Computed values

With r2SCAN+U, we obtain for PuTi₂O₆ (#12) a net magnetic moment μ of 0.44 μB per atom.
Calculations on CsKHgF₆ (#156) with DFT (r2SCAN) yield a net magnetic moment μ of 0.00 μB per atom.
Calculations on EuRhIn (Pnma) with DFT (r2SCAN) yield a net magnetic moment μ of 2.32 μB per atom. When it is measured, the saturation moment per atom is 2.233 μB (4 K, magnetisation at 5.5 T).
Calculations on Li₂MnVSe₄ (#10) with DFT (r2SCAN) yield a net magnetic moment μ of 0.75 μB per atom.
Calculations on Ta₂Mn₃Ir (#166) with DFT (r2SCAN) yield a net magnetic moment μ of 0.00 μB per atom.
With DFT (r2SCAN), we obtain for Th3VN6 (Cmc21) a net magnetic moment μ of 0.10 μB per atom.
Calculations on Ba₂Co₄Ge₃As (#38) with DFT (r2SCAN) yield a net magnetic moment μ of 0.00 μB per atom.
Calculations on Y₈Ni₂Ru (#12) with DFT (r2SCAN) yield a net magnetic moment μ of 0.05 μB per atom.
With DFT (r2SCAN), we obtain for Ca2Ni3RhP4 (P-4m2) a net magnetic moment μ of 0.00 μB per atom.
With r2SCAN+U, we obtain for BaNpO₃ (#221) a net magnetic moment μ of 0.00 μB per atom.
Calculations on CaScPuO₆ (#163) with DFT (r2SCAN) yield a net magnetic moment μ of 0.11 μB per atom.
With r2SCAN+rVV10, we obtain for Li₂UI₆ (#162) a net magnetic moment μ of 0.00 μB per atom.
With DFT (r2SCAN), we obtain for Ag₂Cu₂TeO₆ (#12) a net magnetic moment μ of 0.00 μB per atom.
Calculations on CrNi₅Ir₆ (#12) with DFT (r2SCAN) yield a net magnetic moment μ of 0.05 μB per atom.
Calculations on PtCrSnO₆ (#102) with DFT (r2SCAN) yield a net magnetic moment μ of 0.22 μB per atom.
Calculations on Cr₂Ni₉Sn (#123) with DFT (r2SCAN) yield a net magnetic moment μ of 0.35 μB per atom.
With DFT (r2SCAN), we obtain for ZrMnAs (#139) a net magnetic moment μ of 0.00 μB per atom.
Calculations on Sr2Cu5F14 (C2/c) with DFT (r2SCAN) yield a net magnetic moment μ of 0.00 μB per atom.
With DFT (r2SCAN), we obtain for Ti₂MnFePt₂Al₂ (#115) a net magnetic moment μ of 0.00 μB per atom.
Calculations on CsCrPuO₆ (#74) with r2SCAN+U yield a net magnetic moment μ of 0.33 μB per atom.
With r2SCAN+rVV10, we obtain for C₇H₁₁MnN₅O₇ (#2) a net magnetic moment μ of 0.00 μB per atom.
Calculations on NaFeCl₅ (#15) with r2SCAN+U+rVV10 yield a net magnetic moment μ of 0.00 μB per atom.
With DFT (r2SCAN), we obtain for Sr4Ag3Ge (Pmm2) a net magnetic moment μ of 0.04 μB per atom.
With r2SCAN+U, we obtain for Tl₂RhNp₃O₁₂ (#1) a net magnetic moment μ of 0.00 μB per atom.